mBEEF run on L12 TiAl3 (space group Pm-3m), -2% uniaxial strain along [110] finished: V/N = 15.2 Å³ per atom
PBEsol run on Fr3RbAu4 (space group Pmmm) finished: V/N = 36.2 Å³ per atom
PBEsol run on C14 Laves phase TiCr2, -1% biaxial strain in the (0001) plane finished: V/N = 12.9 Å³ per atom; vs expt.: unstrained TiCr2 (P63/mmc): volume 14.05 Å³/atom (diffraction)
r2SCAN+D3(BJ) run on Re2SnS6 (space group P3m1) finished: V/N = 19.5 Å³ per atom
PBEsol run on MnRh2WO8 (space group Cmmm), -3.6% biaxial strain in the (100) plane finished: V/N = 9.8 Å³ per atom
revTPSS run on CdZr2Mo (space group P4/mmm) finished: V/N = 19.8 Å³ per atom
EAM (force field) run on Ta (space group Im-3m) finished: V/N = 18.0 Å³ per atom; vs expt.: volume 18.06 Å³/atom (diffraction)
r2SCAN run on α-Mg2C3 finished: V/N = 12.5 Å³ per atom
PBEsol run on Ti3VMo4Pd4 (space group Pmm2) finished: V/N = 14.9 Å³ per atom
HSEsol run on IrB (space group Cmcm), +3% biaxial strain in the (010) plane finished: V/N = 11.4 Å³ per atom
vdW-DF2 run on Nb2MoTe6 (space group C2/m) finished: V/N = 30.9 Å³ per atom
r2SCAN run on Cu2HgSiS4 (space group I-42m), at 4 GPa finished: V/N = 18.4 Å³ per atom
r2SCAN run on Sr2ZnAsSb (space group Cmc21) finished: V/N = 30.3 Å³ per atom
PBEsol run on Rh3Al3Si (space group R-3m) finished: V/N = 14.4 Å³ per atom
HSE06 run on CsLiZrF6 (space group P312), +3% biaxial strain in the (0001) plane finished: V/N = 19.7 Å³ per atom
WC run on Nb2MoO8 (space group Cmm2), +3% biaxial strain in the (001) plane finished: V/N = 14.6 Å³ per atom